Calculated properties

beta-molybdenum diboride [R-3m, #166] was studied in GGA-PBE, where its N(E) within ~0.4 eV of EF equals 0.299 states/eV per atom.
Within r²SCAN, a (110)-oriented surface of AlSb (aluminum antimonide) [F-43m, #216] (6.6 Å film) is found to have an ionization potential (IP) of 5.16 eV. In the lab, it shows an ionisation energy of 5.22 eV ((110) face).
ordered GaSb0.25As0.75 [P-43m, #215] was studied in GGA-PBE, where its polycrystalline transverse sound velocity equals 2.616 km/s and its Debye temperature derived from elastic moduli equals 294.2 K.
Pt2SnSe6 [P-3m1, #164] was studied in rev-vdW-DF2, where its formation energy equals -0.36 eV atom⁻¹.
Within PET-MAD-S 1.6 (machine-learned potential), a neutral Cd vacancy in Cd2TeSe [C222] (under -3.6% of biaxial strain in the (110) plane ({100} on the underlying cubic axes), 32-atom cell, from the pure elements) is found to have an E_f of 2.45 eV.
a NiCo3(110) slab [P4/mmm, #123] (3.4 Å film) was studied in vdW-DF-cx, where its E_surf equals 3.30 J/m^2.
A sheet of Sn2S3Se [C2/m] (2 layers) was studied in DFT-LDA, where its electron affinity (EA) equals 5.42 eV.
Within DFT-LDA, the point defect As_{Se} (site 2 of 2) in Cd3SeTe2 [P3m1, #156] (1 in 6) is found to have a substitutional energy of 1.68 eV.